DFT results

Calculations on InAl2P3 (I-4m2) (under biaxial strain of +1% in the (001) plane) with DFT (r2SCAN) yield a mean atomic volume of 22.3 Å^3/atom. When Ti3Au (Pm-3n) is measured, the volume is 16.54 Å³/atom (diffraction). Calculations on beta-Ti3Au (Pm-3n) with hybrid DFT (HSE06) yield a mean atomic volume of 16.4 Å^3/atom. With WC, we obtain for KLiSeO4 (F-43m) a mean atomic volume of 19.3 Å^3/atom. Calculations on AgAuSn (F-43m) with PET-MAD-S 1.6 (machine-learned potential) yield a mean atomic volume of 22.2 Å^3/atom. Calculations on ScSbO4 (Cmmm) with DFT (LDA) yield a mean atomic volume of 11.4 Å^3/atom. Calculations on MgSnCl6 (R-3) with DFT (r2SCAN) yield a mean atomic volume of 23.8 Å^3/atom. With PET-OMat-S (machine-learned potential), we obtain for KSnSe2S (P-1) (remark: doubtful: it relaxed to a cell whose proportions differ from the given one's by over 8%) a mean atomic volume of 32.7 Å^3/atom. Calculations on LiTiPdGa (F-43m) with PET-OMAD-S (machine-learned potential) yield a mean atomic volume of 14.0 Å^3/atom. Calculations on YLu3C2F4 (Cm) with DFT (r2SCAN) (remark: doubtful: two programs disagree under PBEsol) yield a mean atomic volume of 15.5 Å^3/atom. With PET-MAD-S 1.6 (machine-learned potential), we obtain for FrTl2TaO4 (I-42m) a mean atomic volume of 22.9 Å^3/atom. With PBEsol+D3(BJ), we obtain for BaMgTeSe (Pm) a mean atomic volume of 28.5 Å^3/atom. With DFT (LDA), we obtain for CuCd2GaS4 (I-4) a mean atomic volume of 20.9 Å^3/atom.